DFT results

compound	symmetry	experiment	method	volume [Å³ per atom]
LiCo7O8	No. 139	-	r2SCAN+U	9.5
TlTe	No. 140	volume = 32.37 Å³/atom (diffraction)	r2SCAN	33.7
Sr2YTaO6	No. 87	Sr2YTaO6 (P21/c): volume = 14.04 Å³/atom (293 K, diffraction)	r2SCAN	14.1
NaLuHf2O4F4	No. 121	-	r2SCAN	11.7
NaTl3Se4	No. 125	-	r2SCAN	28.0
Pd5PtSn3	No. 193	-	r2SCAN	16.8
NaMnCl3	No. 182	NaMnCl3 (R-3): volume = 23.36 Å³/atom (diffraction)	r2SCAN+U	21.9
Ca2PtSi	No. 63	-	PBE	22.2
Fe2Co	No. 65	-	r2SCAN	11.4
IrSeBr	No. 12	-	r2SCAN+D4	22.9
Ca2Pt9B4	No. 164	-	r2SCAN	15.6
Y2CrTe4	No. 227	-	PBE	34.2
MgP4	No. 15	MgP4 (P21/c): volume = 19.46 Å³/atom (diffraction)	r2SCAN+rVV10	19.4
Na2PtHg	No. 225	-	r2SCAN	20.4
Rb2Mo7O22	P1	-	r2SCAN	17.3
Ba2HfSe4	No. 64	-	r2SCAN+D3	30.9
Nb2VC2	No. 156	-	r2SCAN	12.2
CrVO3F	No. 38	-	PBE+U	10.9
RbAuS3	C2/m	-	r2SCAN+rVV10	28.6
K2MoBr2Cl4	No. 87	-	r2SCAN+U+rVV10	27.5
BaBiO2Br	No. 141	-	r2SCAN+rVV10	23.1
Li4BaSrTe4	No. 123	-	HSEsol	26.7
(NH4)2Se4	No. 5	-	r2SCAN+rVV10	14.4
LuPdTl	No. 189	-	PBE	21.8